{"compound": "rocksalt RaO", "method": "HSE06 hybrid DFT", "computed least direct gap [eV]": 3.12}
{"compound": "chalcopyrite LiGaSe2", "method": "r2SCAN+rVV10", "computed least direct gap [eV]": 2.72, "observed": "band gap = 3.4 eV (powder, optical band gap)"}
{"compound": "Mg7Zn3O10", "space_group": "Cmmm", "method": "HSE06 hybrid DFT", "computed least direct gap [eV]": 5.20, "density [g/cm³]": 4.63, "energy above competing phases [meV/atom]": 37}
{"compound": "orthorhombic NdAsO3", "space_group": "Pnma, no. 62", "method": "HSE06 hybrid DFT", "remark": "4f levels left out", "computed least direct gap [eV]": 4.06}
{"compound": "Cu2V4O11", "space_group": "C2/m", "method": "HSE06 hybrid DFT", "computed least direct gap [eV]": 1.29, "density [g/cm³]": 2.74, "energy above competing phases [meV/atom]": 69}
{"compound": "orthorhombic LiSr2TaN3F", "space_group": "Pbca, no. 61", "method": "HSE06 hybrid DFT", "computed least direct gap [eV]": 4.12}
{"compound": "orthorhombic TaMoO4", "space_group": "Cmmm, no. 65", "method": "r2SCAN+U", "computed least direct gap [eV]": 1.47}
{"compound": "triclinic Ag16RhB15O32", "space_group": "P1, no. 1", "method": "r2SCANh", "computed least direct gap [eV]": 1.55, "density [g/cm³]": 4.53}